DFT results

At the r2SCAN50 level, Mg3CdTeS3 (space group R3m) shows a calculated smallest direct gap of 4.915 eV. At the DFT-PBEsol level, HgMg2S6Zn3 (space group P3m1) shows a calculated smallest direct gap of 1.037 eV. According to DFT-HSE06, KNaMg2As2 (space group P4mm) has a calculated smallest direct gap of 1.700 eV. At the BEEF-vdW level, ordered ZnSn0.5Si0.5As1.5P0.5 (space group P1) shows a calculated smallest direct gap of 0.531 eV. According to MS0, F3K3O3Te (space group R3) has a calculated smallest direct gap of 3.300 eV. According to CAM-B3LYP+SOC, N2O2Pt (space group R-3m) has a calculated smallest direct gap of 7.232 eV. At the DFT-HSE06 level, NaCl-type CdSe (+1% biaxial strain in the (001) plane) (remark: doubtful) shows a calculated smallest direct gap of 1.677 eV. Experimentally, CdSe (P63mc) has a band gap of 1.75 eV (n-type). According to DFT-PBEsol, CFKO3Sr (space group P-6m2) (-1% biaxial strain in the (0001) plane) has a calculated smallest direct gap of 4.191 eV. In experiments on unstrained CFKO3Sr (P-6m2), the optical gap is 6.36 eV (single crystal, UV transmission cut-off wavelength). According to LC-ωPBE, AsClS (space group P63mc) has a calculated smallest direct gap of 6.268 eV. At the DFT-HSE06 level, ordered CaCd0.5Zn0.5SeS (space group C2) shows a calculated smallest direct gap of 2.870 eV, a hole mass (harmonic mean over directions) of 2.284 m_e, a shear modulus (Hill average) of 9.69 GPa, a Young's modulus (Hill average) of 27.18 GPa, a Poisson's ratio (Hill average) of 0.402 and a longitudinal speed of sound in a polycrystal of 4.115 km/s. At the DD-RSH-CAM level, ZnInGaTe4 (space group I-4) shows a calculated smallest direct gap of 1.520 eV. At the DFT-HSE06 level, NaInSnF6 (space group P312) shows a calculated smallest direct gap of 4.639 eV, a hole mass (harmonic mean over directions) of 1.681 m_e, a shear modulus (Hill average) of 7.39 GPa, a Young's modulus (Hill average) of 19.82 GPa, an elastic constant C11 of 38.69 GPa and an elastic constant C12 of 22.77 GPa. According to evGW0@r2SCAN, ordered Cd0.5Zn0.5Se0.25Te0.75 (space group R3m) has a calculated smallest direct gap of 1.305 eV. According to DFT-HSE06, SrO2 (space group Cmcm) (on the lattice of CaO2) has a calculated smallest direct gap of 5.150 eV. At the r2SCAN+rVV10 level, Ga3O7V (space group R3m) (+1% biaxial strain in the (11-20) plane) shows a calculated smallest direct gap of 3.723 eV. At the HLE17 level, Al3PSb2 (space group P3m1) (at 4.5 GPa) shows a calculated smallest direct gap of 1.026 eV. According to HLE17, BaIn4O9Sr2 (space group R32) has a calculated smallest direct gap of 2.536 eV. At the r2SCAN0 level, SiC (space group P-6m2) (at 3 GPa) shows a calculated smallest direct gap of 3.531 eV. In experiments on SiC (3C, F-43m) at ambient pressure, the smallest direct gap is 6.0 eV (298 K). At the DFT-HSE06 level, CaGa2Se2Te2 (space group C2) shows a calculated smallest direct gap of 2.740 eV. According to DFT-HSE06, AgCl6CsFrTl (space group F-43m) has a calculated smallest direct gap of 0.776 eV. According to DFT-r2SCAN, BiLuO6Ra2 (space group C2/m) (on the lattice of Ra2LaBiO6) has a calculated smallest direct gap of 1.298 eV. At the DFT-r2SCAN level, O2SSiZn (space group Pmc21) (at 4 GPa) shows a calculated smallest direct gap of 2.613 eV. At the DFT-HSE06 level, ordered W0.75Mo0.25Se0.5Te1.5 (space group P3m1) shows a calculated smallest direct gap of 0.601 eV. At the DFT-HSE06 level, Cd5MgTe7Zn (space group R3m) shows a calculated smallest direct gap of 1.668 eV. At the DFT-HSE06 level, Rb2AuBr (space group R-3m) shows a calculated smallest direct gap of 3.562 eV. At the evGW@r2SCAN level, As2HgK2Na2 (space group R-3m) shows a calculated smallest direct gap of 2.002 eV. According to DFT-PBEsol, Cd3Se2Te (space group Imm2) has a calculated smallest direct gap of 0.386 eV. At the DFT-HSE06 level, PbSe2Te2Zn3 (space group Amm2) shows a calculated smallest direct gap of 2.072 eV and a hole mass (harmonic mean over directions) of 0.571 m_e. According to HISS+SOC, BrGaI2 (space group C2/m) (at 4.5 GPa) has a calculated smallest direct gap of 3.413 eV. At the DFT-HSE06 level, AgCNS (space group R3m) shows a calculated smallest direct gap of 3.764 eV. According to DFT-HSE06, AlB2P2As (space group Imm2) (at 2.5 GPa) has a calculated smallest direct gap of 1.001 eV. According to DFT-HSE06, Al7As6N (space group R3) has a calculated smallest direct gap of 2.210 eV.